Computed values

PBE gives Li2TaNbO6 (lithium tantalum niobium oxide) in #5 (+3.6% [010] uniaxial strain) a theoretical smallest direct gap of 3.810 eV. Experimentally, MnPS3 (C2/m) has an ordered moment of 4.43 μB (for Mn, by neutron diffraction). rev-vdW-DF2 predicts that MnPS3 in #12 has a largest spin moment on one atom of 4.156 μB. LDA predicts that rhombohedral AlLaO3 ((0001) biaxial strain, ε = +3%) has a mean electron effective mass of 1.08 m_e. In experiments on GaP0.5As0.5 (alloy, F-43m), the smallest direct gap is 2.04 eV (polycrystal, 1e+17 carriers per cm³, 300 K, electroreflectance). GW (G0W0 from PBE) gives AsGa2P in #156 (under biaxial strain of +2.4% in the (0001) plane, other dimensions fixed) a theoretical smallest direct gap of 1.025 eV. PET-OMat-S (machine-learned potential) predicts that the Ir-Al compound IrAl3 in #166 has a volume of 15 Å³/atom. When CoSi2 (Fm-3m) is measured, the bulk modulus is 158 GPa (298 K, 660 A film on Si(100), from fitted C11 and C12, Brillouin scattering). LDA gives CaF2-type CoSi2 a bulk modulus of 204 GPa. r²SCAN predicts that FH3MgZn in #38 has a theoretical band gap of 2.1 eV. r²SCAN predicts that CN4Ta4V in #8 (-3% [001] uniaxial strain) has a volume of 10 Å³/atom. MACE-MPA-0 (machine-learned potential) gives Y4BiAsO4 in C2/m (remark: without LO-TO splitting) a highest zone-center phonon frequency of 528 cm-1. PET-OMat-S (machine-learned potential) gives HfCrN2 (hafnium chromium nitride) in #187 a formation energy of -0.8 eV/atom. PBE+D3(BJ) predicts that MoS2Te2W in #187 has a lattice constant a of 3.302 Å, a lattice constant c of 12.95 Å, a density of 8.132 g/cm³, a mean distance to the nearest neighbour of 2.563 Å, a shortest distance from Mo to its first shell of neighbours of 2.685 Å and a longest distance from Mo to its first shell of neighbours of 2.685 Å. PBE gives GeSnO3 in Amm2 a mean electron effective mass of 0.36 m_e. revPBE predicts that a 2D sheet of Al2SSe (in-plane strain: +3%, biaxial) (remark: without LO-TO splitting) has a highest zone-center phonon frequency of 445 cm-1. PBE predicts that Ti2Ni2AlP (titanium nickel aluminum phosphide) in #160 has a lattice constant a of 3.961 Å, a lattice constant c of 19.51 Å, a density of 5.096 g/cm³ and a mean distance to the nearest neighbour of 2.392 Å. rVV10 predicts that PtCdSi in F-43m has a density of states within about 0.2 eV of the Fermi level of 0.431 states/eV per atom and a mean Fermi velocity of 9.397 10⁵ m/s. r²SCAN gives Ba2ZrPbO6 (barium zirconium lead oxide) in #225 ((111) biaxial strain, ε = +1.5%) a volume of 16 Å³/atom.